Simulation summary

r²SCAN gives a (1 1 1)-oriented body-centered cubic potassium surface (film thickness 7.6 Å) a work function of 2.11 eV. Experiment gives K (bcc, Im-3m) a work function of 2.24 eV.
LDA predicts that Fe2AsI (P4mm) has a density of states within about 0.4 eV of the Fermi level of 0.757 states/eV per atom, a spin polarisation near the Fermi level of -11.23 % and a largest spin moment on one atom of 2.159 μB.
revPBE predicts that a (1 1 0)-oriented cadmium telluride surface (film thickness 9.3 Å) has an ionization potential of 5.24 eV. Measurements on it find an ionisation energy of 5.8 eV ((110) face).
WC predicts that LiAg2Br3 (Cmmm) has a volume of 22.7 Å³ per atom.
optB88-vdW gives a neutral Mo vacancy (site 1 of 2) in MoN (P63/mmc) (32-atom cell) a density of states within about 0.4 eV of the Fermi level of 0.387 states/eV per atom.
PBEsol predicts that the (100) surface of MoSiO4 (Cmmm) (12.7 Å film) has a mean distance to the nearest neighbour of 1.816 Å, a distance between the film's outermost nuclei of 12.27 Å and a shortest distance between two atoms of 1.665 Å.
PBE gives Mo substituting for Nb (next to 3 C and 3 N) in Nb3CN2 (P-6m2) (1 in 12) (remark: doubtful: it includes the strain energy of another functional's geometry) a substitution energy of 0.45 eV.
SCAN predicts that a 2D sheet of Bi2Sb2S3Te2Se (Cm) (number of layers: 2) (remark: doubtful) has an electron affinity of 4.46 eV.